Compound, Space group, System, Theory, Calculated smallest direct gap [eV], expt.
HgPbSe2, R3m, "isolated sheet, 2 monolayers", r²SCAN+D3(BJ), 0.340, -
rhombohedral germanium(II) selenide, R3m, "isolated sheet, 1-layer slab", rev-vdW-DF2, 2.530, "GeSe (Pnma): smallest direct gap 1.52 eV (nanostructure, 4 layers, diffuse reflectance)"
InO3Sc, R3c, -, r2SCAN, 3.466, -
anhydrite (CaSO4), Cmcm, -, HSE06@PBE, 8.633, -
ScCu3In2O6, C2/m, "(010) surface, 14.8 Å film", r²SCAN+D3(BJ)-ATM, 0.842, -
scotlandite (lead sulphite), -, "(010) surface, d_slab = 8.1 Å", r2SCAN, 2.981, -
beta-tritin tetranitride, -, -, HSE06, 1.366, "Sn3N4 (γ, spinel, Fd-3m): band gap 1.55 eV"
3R-MoSSe, -, -, HSE06@PBE, 2.304, -